Calculations on tetradymite-type Sb2Te2Se with B3LYP (remark: it relaxed far from the starting structure) yield a volume of 50.6 Å³/atom. In the lab, Sb2Te2Se (R-3m) shows a volume of 30.32 Å³/atom (302 K, diffraction).
With HSE06, we obtain for KAg2PS4 (I-42m) a volume of 23.2 Å³/atom. When it is measured, the volume is 22.56 Å³/atom (diffraction).
With r2SCAN0, we obtain for cementite-type Pd3Si a volume of 14.3 Å³/atom.
Calculations on ulexite (NaCaB5O6(OH)6·5H2O) with rVV10 yield a volume of 8.4 Å³/atom. In experiments on it, the volume is 8.61 Å³/atom (diffraction).
Calculations on ω-tungsten diboride with revPBE+D3 yield a volume of 8.9 Å³/atom. Experimentally, it has a volume of 8.91 Å³/atom (diffraction).
Calculations on defect chalcopyrite ZnGa2Se4 (I-4) with vdW-DF2 yield a volume of 27.1 Å³/atom.
With BLYP, we obtain for Sm4GaSbS9 (Aea2) a volume of 25.0 Å³/atom. When Sm4GaSbS9 (Aea2) is measured, the volume is 22.52 Å³/atom (293 K, diffraction).
Calculations on bütschliite K2Ca(CO3)2 with AM05 yield a volume of 14.0 Å³/atom. In the lab, it shows a volume of 13.83 Å³/atom (diffraction).